First-principles data

r²SCAN run on Cu-Ag compound CuAg3 (space group #221), at the lattice parameters of PdAg3 finished: total EPC strength λ = 0.210, electron mean free path λ (300 K) = 29.20 nm
PET-OMAD-S (machine-learned potential) run on dilithium peroxide (space group #187) finished: cell volume per atom = 8 Å^3/atom [lab value: LiO (P63/mmc): volume 8.47 Å³/atom (diffraction)]